Computed values

Formula  Space group  Case  Method  Remark  Result  experiment
CrK3Br5F  Pm, no. 6  -  r2SCAN+U  -  formation energy -1.8 eV per atom  -
CaEu4N3  R-3m  -  r2SCAN  the magnetic order is undecided  net magnetization 3.6 μB/atom  -
Bi2Rb3Br9  P1, no. 1  -  r2SCAN+rVV10  -  calculated density 4.26 g cm⁻³; E_compound − E_competing phases 36 meV atom⁻¹; E_coh per atom 2.83 eV per atom  Bi2Rb3Br9 (phase not stated): density = 4.51 g/cm³ (single crystal)
Cs2AgP7  P1  -  r2SCAN  -  calculated band-gap energy 2.0 eV  -
BiBa2O4  C2/m, no. 12  spin polarisation off  r2SCAN  -  formation energy -2.2 eV per atom  -
rhodium vanadate  Cmmm, no. 65  -  HSE06  -  calculated band-gap energy 0.0 eV  -
Fe3Ge2  R-3m, no. 166  -  PBE  -  formation energy -0.1 eV per atom  -
CaNa2O2  Pnma, no. 62  -  r2SCAN  -  formation energy -2.0 eV per atom  -
Tl4ICl3  Pm  -  r2SCAN+rVV10  -  average volume per atom 32 Å³/atom  -
PbGeTe3  P21/c, no. 14  -  r2SCAN+rVV10  -  calculated density 6.67 g cm⁻³; E_compound − E_competing phases 61 meV atom⁻¹; E_coh per atom 3.09 eV per atom  -
ScCeSi  I4/mmm, no. 139  -  PBE  -  formation energy -0.5 eV per atom  -
Co3O5B  P2/m, no. 10  -  r2SCAN+U  -  formation energy -1.7 eV per atom  -
Cu6Sr2P5  I4/mmm, no. 139  -  r2SCAN  -  average volume per atom 16 Å³/atom  volume = 16.06 Å³/atom (293 K, diffraction)
BiRbO3  Cmcm, no. 63  -  r2SCAN+rVV10  -  net magnetization 0.0 μB/atom  -
TiMnLiBr6  P-1, no. 2  -  r2SCAN+U+rVV10  -  calculated density 4.15 g cm⁻³; E_compound − E_competing phases -1 meV atom⁻¹  -
S3O4F6  P1, no. 1  -  r2SCAN+D4  -  calculated density 2.36 g cm⁻³  -
MoScF6  Fm-3m, no. 225  -  r2SCAN  -  net magnetization 0.0 μB/atom  -
CdS2O7  P21/c  -  r2SCAN  -  formation energy -1.4 eV per atom  -
BaLiSb  P63/mmc, no. 194  -  PBE  -  formation energy -1.0 eV per atom  -
KCs2P7  Cm, no. 8  -  DD-RSH-CAM with spin-orbit coupling  -  calculated bandgap difference (lowest direct − fundamental, DD-RSH-CAM) 0.14 eV  -
Fe2La2Si2C  C2/m, no. 12  -  r2SCAN  -  calculated density 5.96 g cm⁻³; E_coh per atom 5.38 eV per atom; density of states at the Fermi level 0.49 per eV per atom  -
WBe2C2  P63/mmc  -  r2SCAN  -  formation energy -0.2 eV per atom  -
MoP2O7  P21, no. 4  element: Li  derived from the filling of voids (a learned potential's choice of filling)  -  Li insertion capacity 97 mAh/g  -
cadmium metaborate  I-4, no. 82  -  HSE06  -  calculated band-gap energy 5.5 eV  -
Hf3Lu2O9  Cm, no. 8  -  PBE  -  net magnetization 0.0 μB/atom  -
Hf2Ba3GeO9  R-3m, no. 166  -  r2SCANh  -  average volume per atom 14 Å³/atom  -
YAsS  P4/nmm  -  r2SCAN  -  calculated density 5.25 g cm⁻³; E_compound − E_competing phases 18 meV atom⁻¹; E_coh per atom 5.10 eV per atom; density of states at the Fermi level 0.066 per eV per atom  -
Bi4O5Se  C2/c, no. 15  -  r2SCAN+rVV10  -  average volume per atom 17 Å³/atom  -
TlLiO2  I41/amd, no. 141  -  PBE  -  net magnetization 0.0 μB/atom  -
CaBeC2O6  I-42d, no. 122  -  HSE06  -  calculated direct gap E_g^dir 7.16 eV; calculated density 2.74 g cm⁻³; E_compound − E_competing phases 25 meV atom⁻¹  -
CoSrF6  R-3m, no. 166  -  PBE+U  -  site magnetic moment (max.) 0.88 μB; J_s 0.00 T; energetic preference for ferromagnetism over the lowest-lying alternative ordering -2 meV per magnetic atom  -
GaFeN2  I-42d, no. 122  -  r2SCAN  -  average volume per atom 11 Å³/atom  -